Calculated properties

With MACE-MPA-0 (machine-learned potential), we obtain for AlLa$_{3}$O (Pm$\bar{3}$m) a V/N of 25 A^3/atom.

With r²SCAN, we obtain for B$_{2}$CaO$_{4}$ (Cccm) a crystal density of 3.105 g/cm^3, a mean nearest-neighbour (NN) spacing of 1.611 Å, a unit cell dimension a of 4.041 Å, a lattice constant b of 8.139 Å, a c-axis length of 8.174 Å and a mean distance d$_{avg}$ of the 2 nearest atoms from the O site of 1.483 Å. In experiments on B2CaO4 (calciborite, Pccn), the density is 2.885 g/cm³ (X-ray density).

Calculations on BiIn$_{2}$SbSn$_{2}$ (P$\bar{4}$m2) with GGA-PBEsol (remark: doubtful: the cells may differ in a second way, such as a distortion that only some of them made, so their differences needn't come from the stated change) yield a highest zone-center phonon frequency of the computed cell of 114.0 cm^-1.

Calculations on B2 YZn (under 2 GPa) with GGA-PBEsol yield a bulk modulus B$_{0}$ of 74 GPa. As measured, YZn (Pm-3m) at ambient pressure has a bulk modulus of 64.2 GPa (single crystal, from single-crystal elastic constants).

With PET-OMat-S (machine-learned potential), we obtain for AlCuIr$_{2}$ (Fm$\bar{3}$m) a ΔE$_{f}$ of -0.4 eV/atom.

With GGA-PBEsol, we obtain for SnTi$_{3}$Zn$_{2}$ (P4/mmm) a lowest zone-centre optic mode frequency (negative when imaginary) of 86.11 cm^-1.

With r²SCAN+D3(BJ)-ATM, we obtain for TiCu2Al (P63/mmc) a ΔE$_{f}$ of -0.3 eV/atom.

With LDA, we obtain for Ge$_{2}$Pd$_{2}$PtRu (P$\bar{4}$m2) a density of states N(E) averaged over approximately E$_{F}$ ± 0.4 eV of 0.724 states/eV per atom.

With GGA-PBEsol, we obtain for spinel GeNi$_{2}$O$_{4}$ (under 8 GPa) a largest on-site spin moment of 1.556 Bohr magnetons. Experimentally, GeNi2O4 (cubic, Fd-3m) at ambient pressure has an ordered moment of 2.2 μB (for Ni, 4.2 K).

Calculations on AsB$_{2}$P (I$\bar{4}$2d) (uniaxially strained by -4.5% along [110]) with GGA-PBEsol yield a calculated energy gap of 0.6 eV.

With GGA-PBEsol, we obtain for Al$_{2}$GaN$_{4}$Sc (Pmm2) a calculated energy gap of 2.6 eV.

Calculations on TlLiCd3O4 (Cm) (on the lattice of CsLiCd3O4) with HSE yield a calculated smallest valence-to-conduction band gap at the same k-point of 2.320 eV.